Simulation summary

germanium phosphide (space group P-3m1, no. 164); r2SCAN+rVV10; frequency of the lowest Γ-point optical mode (negative values denote imaginary frequencies): 74.21 cm-1
Sn3S5Te (space group P31m); rVV10; frequency of the lowest Γ-point optical mode (negative values denote imaginary frequencies): 56.69 cm-1
Ga4PAsSb2 (space group P-4m2, no. 115); WC; frequency of the lowest Γ-point optical mode (negative values denote imaginary frequencies): 49.47 cm-1
ScZr2MgN (space group P4/mmm, no. 123), biaxially strained by +2.4% in the (001) plane; DFT-r2SCAN; frequency of the lowest Γ-point optical mode (negative values denote imaginary frequencies): 173.9 cm-1
calcite-type zinc carbonate, P = 6 GPa; DFT-PBEsol; frequency of the lowest Γ-point optical mode (negative values denote imaginary frequencies): 147.2 cm-1; orientation-averaged phonon thermal conductivity at room temperature: 7.769 W/mK; phonon thermal conductivity κph in the plane normal to c at room temperature: 7.570 W/mK; lattice thermal conductivity parallel to c (300 K): 8.168 W/mK; direction-averaged lattice contribution to the thermal conductivity at room temperature with every element isotopically pure: 7.921 W/mK [experiment: ZnCO3 (R-3c): thermal conductivity 3.47 W/(m K) (polycrystal, 308 K, Birch-type apparatus on machined disks), thermal conductivity 3.31 W/(m K) (polycrystal, 99% dense, 308 K, measured on a machined disk); ZnCO3 (smithsonite, R-3c) at ambient pressure: thermal conductivity 2.56 W/(m K) (298 K)]
C2H3AgClN (space group P21/m, no. 11); HSE06+D3(BJ); frequency of the lowest Γ-point optical mode (negative values denote imaginary frequencies): 21.62 cm-1
Ga2Si2O7 (space group C2/m, no. 12), in the Al2Si2O7 lattice; r2SCAN+D3(BJ); frequency of the lowest Γ-point optical mode (negative values denote imaginary frequencies): -94.66 cm-1; one-third of the trace of the high-frequency dielectric tensor: 3.169; polarization-averaged long-wavelength refractive index: 1.780
FrCsAgTlCl6 (space group F-43m, no. 216); PBEsol+SOC; frequency of the lowest Γ-point optical mode (negative values denote imaginary frequencies): 39.04 cm-1
CaRu2Ge2 (space group I4/mmm); optB88-vdW; frequency of the lowest Γ-point optical mode (negative values denote imaginary frequencies): 113.3 cm-1
Li2LaAlO4 (space group I-42m, no. 121); DFT-r2SCAN; frequency of the lowest Γ-point optical mode (negative values denote imaginary frequencies): 179.1 cm-1; one-third of the trace of the high-frequency dielectric tensor: 3.538; polarization-averaged long-wavelength refractive index: 1.881; signed birefringence (nε − nω): 0.037
chalcostibite CuSbS2 (space group Pnma), +3.6% uniaxial strain along [100]; PET-OMat-S (machine-learned potential); frequency of the lowest Γ-point optical mode (negative values denote imaginary frequencies): 36.14 cm-1
Mn2AlPb (space group I4mm), on the lattice of Mn2AlGe; PET-OMat-S (machine-learned potential); frequency of the lowest Γ-point optical mode (negative values denote imaginary frequencies): 81.64 cm-1
skutterudite iridium triantimonide, biaxially strained by -1.6% in the (111) plane; DFT-PBEsol; frequency of the lowest Γ-point optical mode (negative values denote imaginary frequencies): 79.65 cm-1; orientation-averaged phonon thermal conductivity at room temperature: 18.14 W/mK; phonon thermal conductivity κph in the plane normal to c at room temperature: 18.20 W/mK; lattice thermal conductivity parallel to c (300 K): 18.02 W/mK; direction-averaged lattice contribution to the thermal conductivity at room temperature with every element isotopically pure: 18.30 W/mK [experiment: unstrained IrSb3 (skutterudite, Im-3): thermal conductivity 9 W/(m K) (300 K), thermal conductivity 17.7 W/(m K) (polycrystal, 298 K, hot-pressed), thermal conductivity 16 W/(m K) (approximate)]
Cd2Mg2S3Se (space group R3m, no. 160); DFT-r2SCAN; frequency of the lowest Γ-point optical mode (negative values denote imaginary frequencies): 36.10 cm-1; one-third of the trace of the high-frequency dielectric tensor: 4.671; polarization-averaged long-wavelength refractive index: 2.161; signed birefringence (nε − nω): -0.017
AlCoCuNi (space group Pmmm); DFT-r2SCAN; frequency of the lowest Γ-point optical mode (negative values denote imaginary frequencies): 148.0 cm-1
CaScPt2Zn (space group I-4m2); DFT-PBEsol; frequency of the lowest Γ-point optical mode (negative values denote imaginary frequencies): 84.42 cm-1; 300 K lattice-scattering resistivity in the basal plane: 25.04 uOhm cm; c-axis ρe-ph at room temperature: 14.67 uOhm cm; λe-ph: 0.260; electron mean free path at room temperature: 8.871 nm